First-principles data

PBE+D3(BJ) predicts that CdI2-type HfSe2 (-3% biaxial strain in the (0001) plane) has a minimum optical phonon frequency ω_min at the Γ point (imaginary modes negative) of 111.6 1/cm.

As measured, CuPt7 (Fm-3m) has a density of 19.958 g/cm³ (kitagohaite, Ca7Ge type, calculated from X-ray cell) and a = 7.789 Å (diffraction). GGA-PBEsol predicts that cubic CuPt7 [Fm-3m] has a density ρ of 20.32 g/cm3, a nearest-neighbor distance averaged over all atoms of 2.744 Å, a cell length a of 7.760 Å and a ⟨dNN⟩ (Cu site, 12-fold coordination) of 2.744 Å.

TPSS predicts that hexagonal BaY2Zr [P-6m2] (remark: doubtful) has an average Fermi velocity of 2.442 10⁵ m/s.

PBE0 predicts that SnGe2C3 [Imm2] has a calculated Eg (direct) of 3.133 eV.

HSE06@PBE predicts that tetragonal Hg2ClI [I4mm] (+2% uniaxial strain along [110]) has a calculated E_gap of 2.59 eV.

GGA-PBEsol gives orthorhombic Fe2PtNi [Cmmm] (+3% biaxial strain in the (010) plane) a cell length a of 5.278 Å, a unit cell dimension b of 7.089 Å, a unit cell dimension c of 2.686 Å, a density ρ of 12.07 g/cm3, a nearest-neighbor distance averaged over all atoms of 2.586 Å and a minimum first-shell coordination distance d_min of Fe of 2.586 Å.

As measured, ZrSiO4 (body-centred tetragonal, I41/amd) has a band gap of 6.5 eV (approximate experimental value). HSE06@PBE predicts that cubic ZrSiO4 [F-43m] has a calculated E_gap of 6.46 eV.

PET-OMat-S (machine-learned potential) gives trigonal Zn6SeS2Te3 [P31m] a minimum optical phonon frequency ω_min at the Γ point (imaginary modes negative) of 45.45 1/cm.